frankdicksonite (BaF$_{2}$), at 2 GPa; PBEsol; calculated lowest direct bandgap: 7.100 eV; vs measured: BaF2 (Fm-3m) at ambient pressure: smallest direct gap = 11.0 eV (far-UV reflectance)
zinc-blende ZnSe [F$\bar{4}$3m], at 1 GPa; mBJ; calculated lowest direct bandgap: 2.921 eV; vs measured: ZnSe (F-43m) at ambient pressure: band gap = 2.6 eV (300 K)